First-principles data

MgNi2Al (space group P63/mmc)
functional: GGA-PBEsol
remark: without LO-TO splitting
highest-frequency Γ mode without LO–TO splitting: 360 cm^-1

tetragonal YTi2Ru3 (space group P4/mmm)
functional: MACE-MPA-0 (machine-learned potential)
remark: without LO-TO splitting
highest-frequency Γ mode without LO–TO splitting: 291 cm^-1

tetragonal La5OsSe4 (space group I4/m)
functional: PET-OMat-S (machine-learned potential)
remark: without LO-TO splitting
highest-frequency Γ mode without LO–TO splitting: 160 cm^-1

SbTaO4 (space group Cmc21)
functional: PET-OMAD-S (machine-learned potential)
remark: without LO-TO splitting
highest-frequency Γ mode without LO–TO splitting: 878 cm^-1

orthorhombic TiPtSi2 (space group Pmmm)
functional: GGA-PBEsol
remark: without LO-TO splitting
highest-frequency Γ mode without LO–TO splitting: 367 cm^-1

NaCl-type indium arsenide
functional: GFN1-xTB (tight binding)
remark: without LO-TO splitting
highest-frequency Γ mode without LO–TO splitting: 207 cm^-1
lab value: InAs (F-43m): highest zone-centre phonon 215 cm⁻¹ (polycrystal, far-infrared reflectivity)

monoclinic Ti2TaW6 (space group C2/m)
functional: PET-OMat-S (machine-learned potential)
remark: without LO-TO splitting
highest-frequency Γ mode without LO–TO splitting: 270 cm^-1

monoclinic ordered Cd0.25Hg0.25Zn0.5Te (space group Pm)
functional: GGA-PBEsol
remark: without LO-TO splitting
highest-frequency Γ mode without LO–TO splitting: 180 cm^-1